Q: What does MACE-MPA-0 (machine-learned potential) give for monoclinic In3GaAl2N6 in Cm?
A: The lowest zone-center optical phonon frequency (negative if imaginary) is 78.60 cm^-1.

Q: What does PBE give for monoclinic HfTiGeSi3 in C2 (+1.2% biaxial strain parallel to (001))?
A: The calculated band-gap energy is 0.00 eV.

Q: What does HSE06@PBE give for monoclinic Sn3Si2GeO12 in P2 (at 2.5 GPa)?
A: The calculated minimum direct band gap is 3.702 eV.

Q: What does SevenNet-l3i5 (machine-learned potential) give for hexagonal Y166 in P6/mmm?
A: The mean atomic volume is 17.9 Å^3/atom.

Q: What does RPBE give for rock-salt HfC in Fm-3m (-3% biaxial strain in the (001) plane)?
A: The N(E) within ~0.2 eV of EF is 0.141 states/eV per atom, the energy difference ΔE with respect to the unstrained lattice is 44.24 meV atom⁻¹ and the ⟨σ∥⟩ (tension positive) is -19.61 GPa.

Task: estimate the PBEsol result for monoclinic FeCoO2 in P2/m (-0.75% biaxial strain parallel to (100)).
Answer: largest Co–ligand distance in the first coordination shell 2.095 Å and strain perpendicular to the (100) plane 0.779 %

Task: estimate the r2SCAN result for monoclinic In3Ga2AlN6 in Cm.
Answer: electron effective mass m* 0.13 m_0

Task: estimate the PBEsol result for alpha-caesium chloride in Pm-3m (-1.5% biaxial strain parallel to (111)).
Answer: mean atomic volume 33.2 Å^3/atom
As measured, unstrained CsCl (Pm-3m) has a volume of 34.84 Å³/atom (diffraction).

Task: estimate the SevenNet-l3i5 (machine-learned potential) result for manganese metagermanate ilmenite (ε_[0001] = -1.2%, uniaxial).
Answer: energy difference ΔE with respect to the unstrained lattice 0.989 meV atom⁻¹ and uniaxial stress σ (positive in tension) -2.401 GPa

Task: estimate the RPBE result for tetragonal Re3MoO12 in P4/mmm (remark: doubtful: it includes the strain energy of another functional's geometry).
Answer: ΔEf -1.56 eV atom⁻¹

Q: What does PBEsol give for trigonal SiSn in P-3m1?
A: The ΔEf is 0.23 eV atom⁻¹.

Task: estimate the PBEsol result for rhombohedral Cd2STe in R3m.
Answer: a 4.353 Å, unit cell dimension c 42.80 Å, theoretical density 5.453 g/cm³, avg. NN distance rNN 2.622 Å, shortest bond length from Cd to its first coordination sphere 2.516 Å and largest Cd–ligand distance in the first coordination shell 2.810 Å